ZrHfNb<sub>2</sub>N<sub>4</sub> (P-6m2) was studied in DFT-PBEsol, where its volume equals 11.0 Å³/atom.
zinc-blende AlP (F-43m) (+0.8% uniaxial strain along [001]) was studied in GFN1-xTB (tight binding), where its volume equals 21.6 Å³/atom.
Within MACE-MPA-0 (machine-learned potential), Zr<sub>2</sub>TaHfN<sub>4</sub> (P-6m2) is found to have a volume of 11.6 Å³/atom.
Within DFT-PBE, hawleyite (CdS) (at 8 GPa) is found to have a volume of 23.3 Å³/atom. Experiment gives CdS (F-43m) at ambient pressure a volume of 24.81 Å³/atom (diffraction).
InB<sub>3</sub>N<sub>4</sub> (P-43m) was studied in PBE+D3(BJ), where its volume equals 8.0 Å³/atom.
Within DFT-r2SCAN, Zr<sub>2</sub>NbCN<sub>2</sub> (P3m1) is found to have a volume of 11.9 Å³/atom.
Within PBE+D3, K2HgO2 (I4/mmm) is found to have a volume of 21.9 Å³/atom. As measured, it has a volume of 21.47 Å³/atom (diffraction).
c-BAs (-0.75% uniaxial strain along [110]) was studied in DFT-PBEsol, where its volume equals 13.6 Å³/atom. Measurements on unstrained BAs (F-43m) find a volume of 13.63 Å³/atom (diffraction).
D022 TiAl<sub>3</sub> (I4/mmm) was studied in DFT-PBE, where its volume equals 15.9 Å³/atom.
Cs3RbH4 (Pm-3m) was studied in PBE+D4, where its volume equals 30.5 Å³/atom.
Within DFT-PBEsol, BaMg<sub>2</sub>Bi<sub>2</sub> (C2/m) is found to have a volume of 33.3 Å³/atom. Experiment gives BaMg2Bi2 (P-3m1) a volume of 33.63 Å³/atom (diffraction).
Within PET-MAD-S 1.6 (machine-learned potential), hexagonal Li<sub>3</sub>P (P6<sub>3</sub>/mmc) is found to have a volume of 14.7 Å³/atom. In experiments on Li3P (P63/mmc), the volume is 14.63 Å³/atom (167 K, diffraction).